monoclinic NaV₂O₄ (C2/c) / SCAN / formation energy -2.56 eV per atom
chalcopyrite CuGaSe2 (I-42d), on the r2SCAN structure / PBE0 / calculated smallest valence-to-conduction band separation at the same k-point 1.96 eV; vs experiment: band gap = 1.68 eV (chalcopyrite, 300 K)
fergusonite LaNbO4 (C2/c) / GGA-PBE (remark: of the electrons alone, at long wavelengths) / index of refraction (n) 2.15 / birefringence 0.0546; vs experiment: refractive index = 2.187 (fergusonite, single crystal, greatest principal value)
monoclinic boron carbide (B₄C) (Cm) / revPBE+D3 / bulk modulus B_0 243 GPa; vs experiment: B4C (rhombohedral boron carbide, R-3m): bulk modulus = 233.3 GPa (ceramic, 300 K, resonant ultrasound spectroscopy)
spinel ZnFe2O4 (Fd-3m), on the r2SCAN+U structure / HISS / calculated band gap E_g 3.83 eV; vs experiment: band gap = 1.96 eV
orthorhombic PbVO₂(SeO₃)F (Pbca) / GGA-PBE / formation energy -1.71 eV per atom
BaYb2CuO5 (Pnma) / r2SCAN+rVV10 / length of lattice vector a 11.984 angstrom / unit-cell parameter b 5.578 angstrom / c-axis lattice parameter 7.038 angstrom; vs experiment: a = 12.065, b = 5.615, c = 7.057 Å (diffraction, on the paper's own axes)
rutile-type zinc fluoride / BEEF-vdW, with its ensemble's spread / formation energy -2.41 eV per atom; vs experiment: formation enthalpy = -764.4 kJ/mol (298 K, fluorine bomb calorimetry)
epsilon-tellurium tetraiodide / r²SCAN / cohesive energy per atom 1.60 eV per atom
monoclinic lanthanum magnesium titanate (La₂MgTiO₆) (P2₁/c) / HSEsol / ε_s 28.4; vs experiment: static permittivity = 29 (ceramic, microwave frequency)
corundum-type Ti2O3 (R-3c) / rVV10 / length of lattice vector a 5.129 angstrom / c-axis lattice parameter 14.022 angstrom; vs experiment: a = 5.14, c = 13.58 Å (D5_1 type (corundum))
scheelite-type barium tungstate (I4₁/a) / B3LYP / length of lattice vector a 5.710 angstrom / c-axis lattice parameter 12.911 angstrom; vs experiment: a = 5.615, c = 12.733 Å (powder, diffraction)